rhombohedral Ag9Al5Si (#146)
functional: DFT-PBEsol
ΔEf: 0.00 eV atom⁻¹

Hf3NbO8 (Cmmm)
functional: DFT-PBEsol
remark: doubtful: a missing or small moment may come from starting with too little spin, or none
D(E) averaged from about 0.4 eV below to about 0.4 eV above EF: 0.402 states/eV per atom

Mo3RuIrPt (Amm2)
functional: DFT-PBEsol
D(E) averaged from about 0.4 eV below to about 0.4 eV above EF: 0.777 states/eV per atom

tetragonal Ba5Bi2OTe (#123)
functional: MACE-MPA-0 (machine-learned potential)
ΔEf: -1.50 eV atom⁻¹

hexagonal SrCu3Al2 (#191)
functional: r2SCAN+SOC
ΔEf: -0.21 eV atom⁻¹

tetragonal AgCo4 (#87), ε_biax = +1.5% in the (001) plane
functional: DFT (LDA)
D(E) averaged from about 0.2 eV below to about 0.2 eV above EF: 1.009 states/eV per atom
DOS spin polarization near EF: -67.96 %
maximum site-projected spin moment: 1.624 μ_B

hexagonal TiTe (titanium monotelluride) (#187)
functional: PBEsol+DMFT
largest screened d-shell local moment in the paramagnetic phase: 0.127 μ_B
largest instantaneous d-shell magnetic moment: 1.705 μ_B
QP mass enhancement: 1.268

CdO (Fm-3m), -1.5% uniaxial strain along [001]
functional: DFT-r2SCAN
remark: doubtful: the gap is so narrow that the bands may be crossed or inverted
calculated bandgap energy: 0.05 eV
expt.: unstrained CdO (Fm-3m): optical gap 2.3 eV (direct)

Co2CuAl (P4/mmm)
functional: mBEEF
D(E) averaged from about 0.2 eV below to about 0.2 eV above EF: 0.348 states/eV per atom
mean Fermi speed: 4.433 10⁵ m/s
DOS spin polarization near EF: 14.60 %
maximum site-projected spin moment: 1.178 μ_B

hexagonal SiO2 (silica) (#182), [11-20] axis strained uniaxially by -1.6%
functional: SevenNet-l3i5 (machine-learned potential)
average volume per atom: 16.0 Å3/atom
expt.: unstrained SiO2 (P3121): volume 12.56 Å³/atom (diffraction)

tetragonal WSi8 (#139), in the WAl8 lattice
functional: HSEsol
calculated bandgap energy: 0.00 eV

orthorhombic Sc4N (#64)
functional: SevenNet-0 (machine-learned potential)
remark: doubtful: it relaxed to a cell whose proportions differ from the given one's by over 8%
average volume per atom: 19.4 Å3/atom

rhombohedral CoPd2PtTe6 (#148)
functional: DFT-r2SCAN
ΔEf: -0.26 eV atom⁻¹

monoclinic ordered PdSe0.5S1.5 (#4), ε_biax = -0.8% in the (001) plane
functional: rVV10
D(E) averaged from about 0.4 eV below to about 0.4 eV above EF: 0.190 states/eV per atom
E_strained − E_unstrained: 0.877 meV atom⁻¹
average in-plane normal stress (+ tensile, − compressive): -0.940 GPa

cubic Cs2KVBr6 (#225), in the Cs2KVCl6 lattice
functional: DFT-r2SCAN
mean nearest-neighbour distance: 2.780 angstrom
mean first-shell distance ⟨R⟩ for the Br site: 2.477 angstrom

monoclinic S (sulfur) (#14), ε_biax = +1% in the (010) plane
functional: rev-vdW-DF2
remark: doubtful
harmonic average of the effective mass of holes over crystal directions: 1.503 mₑ

Ba4CuAgIn2O8 (I4/mmm)
functional: MACE-MPA-0 (machine-learned potential)
ΔEf: -1.72 eV atom⁻¹

hexagonal RhCo3 (#187)
functional: DFT-HSE06
ΔEf: -0.06 eV atom⁻¹

cubic ScTaMoIr (#216)
functional: SCAN
remark: doubtful: it includes the strain energy of another functional's geometry
ΔEf: -0.57 eV atom⁻¹

Y4SnAsS2 (P2/m), on the lattice of Y4SnSbS2
functional: DFT-HSE06
D(E) averaged from about 0.2 eV below to about 0.2 eV above EF: 0.253 states/eV per atom
Voigt–Reuss–Hill shear modulus: 43.43 GPa
Hill Young's modulus EH: 105.5 GPa
Poisson's ratio (Voigt–Reuss–Hill average): 0.214
aggregate compressional wave velocity VP: 4.880 km/s
transverse elastic wave velocity in the polycrystal: 2.942 km/s

MgMn2HfO6 (R3)
functional: DFT-PBEsol
net magnetization: 0.80 μB/atom

rhombohedral As2STe2 (#166)
functional: DFT-HSE06
calculated bandgap energy: 0.98 eV

tetragonal Mn5Ga2Ge (#119)
functional: DFT-PBEsol
remark: not the ground state
average volume per atom: 12.2 Å3/atom

triclinic PdO2F2 (#2)
functional: r2SCAN+D3(BJ)
average volume per atom: 12.4 Å3/atom

TaPt2Al2Ge (I4/mmm)
functional: DFT-r2SCAN
ΔEf: -0.53 eV atom⁻¹

Mn2NbS4 (C2/m)
functional: DFT-PBEsol
mass density: 5.126 g/cm^3
mean nearest-neighbour distance: 2.317 angstrom
lattice parameter a: 12.69 angstrom
unit-cell parameter b: 3.206 angstrom
lattice parameter c: 5.900 angstrom
lattice parameter β (conventional cell): 116.7 °

W3FeS4 (P-1)
functional: DFT-r2SCAN
average volume per atom: 17.0 Å3/atom

hexagonal Cr4NiGaC2 (#187)
functional: SevenNet-0 (machine-learned potential)
ΔEf: -0.13 eV atom⁻¹

tetragonal Mn5Fe2Co3 (#123), ε_biax = -1% in the (100) plane
functional: PBEsol+DMFT
largest screened d-shell local moment in the paramagnetic phase: 3.033 μ_B
largest instantaneous d-shell magnetic moment: 3.318 μ_B

tetragonal Ca2GdIn9 (#139)
functional: DFT-r2SCAN
D(E) averaged from about 0.4 eV below to about 0.4 eV above EF: 0.467 states/eV per atom
DOS spin polarization near EF: -1.60 %
maximum site-projected spin moment: 7.165 μ_B

rhombohedral RbYIn2I6 (#146)
functional: DFT-PBEsol
calculated min. direct gap: 2.143 eV

tetragonal CoNi5Al2 (#139)
functional: EAM (force field)
remark: without LO-TO splitting
ω_max(Γ): 346 cm⁻¹